r2SCAN meta-GGA predicts that NpBa2FrO6 in P21 (without spin polarization) has a volume per atom of 19.1 A^3/atom. r2SCANh gives CaCsSb in P4/nmm a calculated energy band gap of 2.54 eV. DFT (PBE) gives Li3MnF5 in Cc a magnetic moment of 0.00 μB/atom. r2SCAN meta-GGA gives CoWB in Pnma an enthalpy of formation of -0.37 eV per atom. r2SCAN meta-GGA predicts that CuCs3Br2F3 in C2/m has a volume per atom of 28.4 A^3/atom. a test of r2SCAN's magnetic order (no splitting calculated) predicts that MnLi2OSe in P42/mmc has an average altermagnetic spin splitting (HSE06) of 0.000 eV. r2SCAN+rVV10 predicts that GdOHS in P63mc has a volume per atom of 15.3 A^3/atom. HSE06 hybrid DFT gives SrLiN in P42/mmc a calculated min. direct gap of 1.74 eV. HSE06 hybrid DFT predicts that palmierite-type Mo2PbRb2O8 has a calculated energy band gap of 4.70 eV. r2SCAN+rVV10 predicts that RhTlCs2F6 in Fm-3m has an enthalpy of formation of -2.45 eV per atom. rev-vdW-DF2 gives AuLuPbSe3 in C2/m a volume per atom of 26.9 A^3/atom. HSE06 hybrid DFT predicts that KClO4 in F-43m has a volume per atom of 18.2 A^3/atom. In experiments on KClO4 (F-43m), the volume is 17.37 Å³/atom (diffraction). r2SCAN meta-GGA gives Rh2SrAs2 in P21/c an enthalpy of formation of -0.90 eV per atom. r2SCAN meta-GGA predicts that BaB2O4 in Pnnm has a volume per atom of 11.9 A^3/atom. In experiments on BaB2O4 (R3c), the volume is 13.84 Å³/atom (123 K, diffraction). HSE06 hybrid DFT gives BeLiBO3 in Cc a calculated min. direct gap of 8.48 eV. r2SCAN meta-GGA predicts that SnYTlS3 in P3m1 has a volume per atom of 26.2 A^3/atom. r2SCAN meta-GGA predicts that LiPd5Be3Ga in P4/mmm has a bulk modulus of 155 GPa. r2SCAN meta-GGA gives Si2O13S3 in Ia-3 a calculated min. direct gap of 6.19 eV. r2SCAN+rVV10 gives Cs2PtI4Cl2 in I4/mmm a magnetic moment of 0.00 μB/atom. HSE06 hybrid DFT gives SrIn2As2 in P63/mmc a calculated energy band gap of 0.27 eV. HSE06 hybrid DFT predicts that NaMgSO4F in C2/c has a calculated energy band gap of 7.88 eV. DFT (PBE) predicts that MnLaGe3 in P63/mmc has an enthalpy of formation of -0.45 eV per atom. r2SCAN meta-GGA gives Ni8Co9Y2 in R-3m an enthalpy of formation of -0.14 eV per atom. r2SCAN0 predicts that SiO2 in I4/mcm has an enthalpy of formation of -2.63 eV per atom. Experimentally, SiO2 (phase not stated) has a formation enthalpy of -911 kJ/mol (298 K, crystalline).